Computed values

1. tantalum hemicarbide (space group P3̄1m, no. 162): hybrid DFT (HSE06) (remark: doubtful: it includes the strain energy of another functional's geometry) formation enthalpy -0.71 eV per atom; vs experiment: Ta2C (P-3m1): formation enthalpy -203 kJ/mol (298 K)
2. YSc7 (space group Fm-3m), neutral O interstitial, 32-atom cell: OFR2 electronic density of states near the Fermi level (within about 0.4 eV) 1.739 states/eV per atom
3. FeSeS (space group P2₁/c, no. 14), substitutional Sb impurity at the S site, 1 in 8: r2SCAN+rVV10 net spin magnetization integrated over the cell 1 μB, maximum site-projected spin moment 0.548 μB
4. Sc4PSe2S (space group P2/m), neutral P-on-Se antisite (site 1 of 2), 32-atom cell, from the pure elements: hybrid DFT (HSE06) (remark: doubtful: it includes the strain energy of another functional's geometry) energy of formation 0.05 eV
5. Zr₂Zn₃(001) surface (space group Cmcm, no. 63), 8.4 Å film: r2SCAN+SOC calculated energy band gap 0.00 eV
6. Mo2S2SeTe (space group R3m): r2SCAN+rVV10 unit-cell parameter a 3.297 Å, c-axis length 38.92 Å
7. LaScPt₂Ge₂(112̄0) surface (space group P3̄m1, no. 164), 8.7 Å film: PET-OMAD-S (machine-learned potential) surface energy γ 1.42 J/m2
8. Ca₂HgI₄ (space group R3̄m, no. 166), neutral Hg vacancy, 28-atom cell: evGW0@r2SCAN calculated widest band gap in the vicinity of the Fermi level 5.690 eV, calculated ε(lowest unoccupied) − ε(highest occupied) 5.690 eV
9. Zr₃S(010) surface (space group Cmcm, no. 63), 15.0 Å film: hybrid DFT (HSE06) (remark: doubtful: it includes the strain energy of another functional's geometry) surface energy γ 1.95 J/m2
10. Y₃Zr₃TaN₈ (space group R3̄m, no. 166), neutral interstitial Ta, 60-atom cell, from the pure elements: SevenNet-l3i5 (machine-learned potential) energy of formation -0.78 eV
11. RbSbF₃Br(010) surface (space group P1̄, no. 2), 20.4 Å film: SOGGA valence band maximum below the vacuum level 5.88 eV
12. CdHg₂S₂Se (space group Cmc2₁, no. 36), substitutional As impurity at the Se site, 1 in 6: hybrid DFT (HSE06) calculated widest band gap in the vicinity of the Fermi level 0.671 eV, calculated ε(lowest unoccupied) − ε(highest occupied) 0.000 eV
13. UIrAl (space group P6̄2m, no. 189): DFT (r2SCAN) total magnetic moment per atom 0.68 μB/atom; vs experiment: saturation moment per atom 0.32 μB (magnetization)
14. NbW₄Mo (space group C2/m, no. 12), substitutional Ta impurity at the W site (next to 2 Mo, 1 Nb and 5 W), 1 in 24: DFT (PBEsol) (remark: doubtful) electronic density of states near the Fermi level (within about 0.4 eV) 0.457 states/eV per atom
15. CaY2O2 (space group I4/mmm): SevenNet-0 (machine-learned potential) (remark: doubtful: it relaxed to a cell whose proportions differ from the given one's by over 8%; without LO-TO splitting) top zone-centre optical mode 442 1/cm
16. TiSiC₂ (space group P3m1, no. 156): hybrid DFT (HSE06) calculated smallest valence-to-conduction band gap at the same k-point 1.728 eV
17. Ti2C (space group Fd-3m), Y substituting for Ti, 1 in 32: r2SCAN+SOC electronic density of states near the Fermi level (within about 0.4 eV) 0.517 states/eV per atom
18. Yb₃Pt₄ (space group R3̄, no. 148): DFT (r2SCAN) c-axis length 5.640 Å; vs experiment: a = 12.888, c = 5.629 Å (diffraction)
19. PbTe₂(010) surface (space group Pnnm, no. 58), 11.8 Å film: BEEF-vdW electron affinity (EA) 4.31 eV
20. HfAgGe₂ (space group P4/nmm, no. 129): DFT (PBEsol) electronic density of states near the Fermi level (within about 0.2 eV) 0.391 states/eV per atom
21. SbGaO₂S (space group P4mm, no. 99): DFT (PBEsol) modulus of rigidity (Hill average) 22.49 GPa, isotropic Young's modulus in the Voigt–Reuss–Hill (VRH) scheme 63.04 GPa, elastic stiffness c11 185.6 GPa, elastic stiffness c12 126.2 GPa, elastic stiffness c13 59.39 GPa, elastic stiffness c33 137.2 GPa
22. FeCo₂ (space group C2/m, no. 12): hybrid DFT (HSE06) calculated energy band gap 0.00 eV
23. Ba₂CuSi₂O₇ (space group P4̄2₁m, no. 113), substitutional Sb impurity at the Si site, 1 in 8: DFT (PBEsol) net spin magnetization integrated over the cell 3 μB, maximum site-projected spin moment 0.552 μB
24. BaCaMg₄Bi₄ (space group Cmmm, no. 65): PET-OMAD-S (machine-learned potential) (remark: doubtful: the cell and its end members may not have kept one structure) excess enthalpy over a mechanical mixture of I4/mmm BaMg₂Bi₂ and I4/mmm CaMg₂Bi₂ 4.177 meV per atom